DFT results

We ran r2SCAN on the (0001) surface of Au8 Mg1 (space group P-31m) and found that its E_surf is 0.9 J/m².
We ran HSE06+D3 on Cl12 Hg3 Li2 Pb1 (space group C2/m) and found that its calculated band gap Eg is 2.4 eV.
We ran evGW0 on barium dihydroxide (space group P-3m1) and found that its calculated band gap Eg is 6.9 eV.
When lithium metaaluminate (space group C2/c) is calculated with r2SCAN, the net magnetization is 0.0 μB per atom.
We ran HSE06 on Bi2 Ca3 Mg2 Te2 (space group R-3m) and found that its calculated minimum direct band gap is 2.03 eV.
We ran PBE plus HSE06's difference at one k-point, with HSE06 band edges on Te in 3 µm of silicon, doped to 6e14 cm⁻³ and found that its position of the last level below the conduction band minimum (CBM) is 0.210 eV.
We ran r²SCAN+rVV10 on the (331) surface of Li1 Os1 Y2 (space group Fm-3m) and found that its E_surf is 1.3 J/m².
We ran our DFT code (PBE) on the type-A NiSi2/Si interface with Pt first, 1/3 ML Sb in plane 0 and a doping concentration of 3 × 10²⁰ cm⁻³ and found that its work of separation (WoS) is 2.15 J/m², its Fermi-level penetration into the slab's own bands is 0.00 eV, its log10 of ρc for the n-type contact is -9.26 Ω cm² and its base-10 logarithm of the contact resistivity to p-type material is -8.69 Ω cm².
We ran our DFT code (PBE) on WC on 2.2 nm HfO2 and 0.75 nm SiO2, oxygen plane with 1 C and 2 N and found that its gate-source threshold voltage is 0.237 V, its log₁₀ of the leakage current density through the gate stack is -5.71 A/cm², its channel charge density is 6.30 10¹²/cm², its Φm,eff is 4.45 eV and its work of separation (WoS) is 7.17 J/m².
We ran r2SCAN on lanthanum oxysulphate (space group C2/c) and found that its net magnetization is 0.0 μB per atom.
We ran r²SCAN+rVV10 on the (10-12) surface of As1 In1 O6 Sn1 (space group P312) (remark: may be polar) and found that its E_surf is 1.3 J/m².
We ran our DFT code (PBE) on Pd/AlP(1 ML)/GaP(110) and found that its electron barrier height is 1.65 eV, its log10 of the density of states at midgap is 14.20 per eV and cm², its work of separation (WoS) is 1.68 J/m² and its pinning factor S is 0.11.
We ran r2SCAN on Pr2Ni3As4 (space group P-4m2) and found that its E_f is -0.9 eV per atom.
We ran r²SCAN+rVV10 on the (041) surface of Cd1 La2 Ni2 (space group Cmmm) (spin-restricted) and found that its E_vac − EF is 2.9 eV.
When K2GeF6:Mn⁴⁺ at 6 GPa is calculated with our DFT code and PySCF (periodic CASCI), the ⁴A_2 → ²E transition energy is 1.816 eV, the Stokes shift of the ⁴T_2 band is 0.410 eV and the emission energy Eem is 1.816 eV.
When caesium metaborate (space group Cmc2_1) is calculated with r²SCAN+rVV10, the mean atomic volume is 18 Å³ per atom. In the lab, CsBO2 (R-3c) shows a volume of 18.71 Å³/atom (diffraction).
We ran PBE on B2 LaMg and found that its net magnetization is 0.0 μB per atom.
We ran r2SCAN on Ga1 Mg1 Pd2 (space group Fm-3m) and found that its density ρ is 8.56 g cm⁻³, its energy above the convex hull of competing phases is -23 meV atom⁻¹, its cohesive energy is 3.90 eV per atom and its electronic DOS g(EF) is 0.37 per eV per atom.
When LuO(OH) (space group Pmn21) is calculated with r2SCAN, the density ρ is 7.94 g cm⁻³, the energy above the convex hull of competing phases is 25 meV atom⁻¹ and the cohesive energy is 5.90 eV per atom.
We ran r2SCAN on B1 Pd6 Tl2 (space group P4/mmm) (spin-restricted) and found that its density ρ is 12.36 g cm⁻³, its cohesive energy is 4.14 eV per atom and its electronic DOS g(EF) is 0.368 per eV per atom.
When H2 Na3 O2 Y1 (space group R-3m) is calculated with r2SCAN, the density ρ is 2.83 g cm⁻³, the energy above the convex hull of competing phases is 29 meV atom⁻¹ and the cohesive energy is 3.85 eV per atom.
We ran r2SCAN on Ac1 B2 Rh2 (space group Fddd) and found that its net magnetization is 0.0 μB per atom.
We ran G0W0@r²SCAN, before the exciton on lithium zinc chloride (space group I-42m) and found that its one-shot GW bandgap before subtracting the exciton binding energy is 8.21 eV.
When yttrium(III) nitride (space group P6_3/mmc) is calculated with r2SCAN, the net magnetization is 0.0 μB per atom.
We ran r2SCAN on Ag1 Cl4 Li3 (space group P-43m) and found that its net magnetization is 0.0 μB per atom.
We ran VASP (PBEsol) on 650 °C-grown Si_(1−x)Ge_x:B (x = 10%, B concentration 10^19.55 cm⁻³) and found that its log10 of the p-type carrier density in 1/cm³ is 19.55, its acceptor ionisation energy is 0.0244 eV, its decimal logarithm of the solubility in atoms per cubic centimetre is 18.91 and its chemical potential excess over saturation is 0.141 eV.
We ran r2SCAN on YbPtGa (space group Pnma) and found that its net magnetization is 0.0 μB per atom.
When Br2 Cl3 Ge1 Y1 (space group P2_1/m) is calculated with HSE06, the calculated minimum direct band gap is 4.55 eV.
We ran r²SCAN+rVV10 on the (0001) surface of Cs1 Sb4 Sn1 V3 (space group P6/mmm) (another cut of the same face) and found that its E_surf is 0.4 J/m².
When Ga2 Ir2 La1 (space group P4/nmm) is calculated with LDA, the E_f is -0.7 eV per atom.
We ran our DFT code (r²SCAN) on GaAs containing 10^19.12 Zn atoms/cm³, grown at 1000 °C and anion richness 0.42 (0 = anion-poor, 1 = anion-rich) (remark: in holes, at the solubility limit) and found that its log10 doping limit (cm⁻³) is 20.72.
When Ga4 Pd3 Sn3 (space group Im-3m) is calculated with r²SCAN+rVV10, the E_f is -0.3 eV per atom.